Simulation summary

At the rev-vdW-DF2 level, Ga₆SeTe₈ [P3m1] shows a formation energy from the elements of -0.19 eV per atom.

According to r2SCAN meta-GGA, B2 iron monosilicide (remark: doubtful) has a formation energy from the elements of -0.28 eV per atom. In experiments on FeSi (P213), the formation enthalpy is -19.2 kcal/mol (298 K, listed as formation energy).

At the HISS level, Pd2AsTe3 [P-3m1] shows a calculated VBM–CBM gap of 0.00 eV.

According to PET-OMAD-S (machine-learned potential), AlIn₂Sc₂N₅ [R3m] has a mean atomic volume of 11.1 Å3/atom.

At the PET-OMat-S (machine-learned potential) level, Hg2Cd3Se3Te2 [R3m] (remark: without LO-TO splitting) shows a highest Γ-point phonon frequency of 171 cm⁻¹.

At the rev-vdW-DF2 level, moly disulfide [Pa-3] (at 2 GPa) shows a mean density of states in a window of roughly ±0.4 eV centred on E_F of 0.777 states/eV per atom, a highest spin moment of any atom of 1.134 μB and a H − H(1T) of 303.1 meV per atom.

According to TM, GdKTe₂ [R-3m] (uniaxial [1-100] strain of +1.5%) has a net spin moment of 1.75 μB per atom.

At the B3LYP level, Al₂GaIn₂N₅ [I-4m2] shows a calculated VBM–CBM gap of 2.54 eV.

According to HSE06 hybrid DFT, indium(II) sulfide [Pnnm] has a strong-absorption onset (α = 10 μm⁻¹) of 2.635 eV, a reflectance (589 nm) of 26.22 %, an optical constant n at 589 nm of 3.099, an optical constant n at 193 nm of 1.871 and an extinction coefficient k at 193 nm of 2.031.

At the r2SCAN meta-GGA level, Sr2MgAl3 [Cm] shows a formation energy from the elements of -0.23 eV per atom.

At the MS0 level, MnGeO₄ [C2/m] shows a net spin moment of 0.50 μB per atom.

At the DFT (PBE) level, LuNiP2 [Cmmm] shows a formation energy from the elements of -0.82 eV per atom.

According to DFT (PBEsol), Cu2CdSiS4 [Pmn21] (-0.75% biaxial strain in the (010) plane) has a calculated minimum direct band gap of 1.110 eV. In the lab, unstrained Cu2CdSiS4 (Pmn21) shows a band gap of 2.52 eV (powder, UV/Vis/NIR diffuse reflectance).

According to r2SCAN meta-GGA, Mn2Ga2Si [P-3m1] (no spin) (remark: doubtful: it includes the strain energy of another functional's geometry) has an energy difference ΔE with respect to the ferromagnetically initialised state of 617.0 meV per Mn atom.

At the r2SCAN meta-GGA level, In₂Ba₃O₅Se [P4/mmm] shows a hole effective mass m_h* harmonically averaged over directions of 0.910 m0, a Voigt–Reuss–Hill shear modulus of 38.00 GPa, a Young's modulus (Voigt–Reuss–Hill average) of 98.60 GPa, a C11 of 156.0 GPa and a C12 of 91.69 GPa.

At the PET-OMat-S (machine-learned potential) level, CuRuP [F-43m] shows a Voigt–Reuss–Hill shear modulus of 61.66 GPa, a Young's modulus (Voigt–Reuss–Hill average) of 167.1 GPa, a C11 of 283.6 GPa, a C12 of 145.4 GPa, a C44 of 57.14 GPa and a VRH Poisson's ratio of 0.355.

At the r2SCAN+D3(BJ) level, P [Im-3m] shows a calculated VBM–CBM gap of 0.00 eV. Measurements on P (orthorhombic black phosphorus (A17), Cmce) find a band gap of 0.35 eV.

At the AK13 level, Ga₂SbPAs₂ [Imm2] (remark: doubtful: the gap is so narrow that the bands may be inverted) shows an average electron effective mass of 0.22 m0.

At the SevenNet-l3i5 (machine-learned potential) level, InPd₅La₄ [P4/mmm] shows a C44 of 3.20 GPa, a VRH Poisson's ratio of 0.446, a v_L (polycrystal) of 3.059 km s⁻¹, a S-wave velocity of the polycrystalline material of 0.954 km s⁻¹ and a Debye temperature from elastic constants of 112.8 K.

At the PET-OMat-S (machine-learned potential) level, Pt₂FeTi [I4/mmm] shows a bulk modulus B_0 of 161 GPa.

According to DFT (PBEsol), WHfO₄ [P4/nmm] has a mean atomic volume of 10.2 Å3/atom.

At the HSE06@PBE level, a sheet of cadmium difluoride shows an E_vac − E_CBM of 4.47 eV.

According to PBEsol+SOC, AlNiCoNb [F-43m] (remark: doubtful) has a highest spin moment of any atom of 0.333 μB.

According to r2SCAN meta-GGA, Fe12Ga2SiGe [I4/mmm] (spins ferromagnetic) has a calculated VBM–CBM gap of 0.00 eV.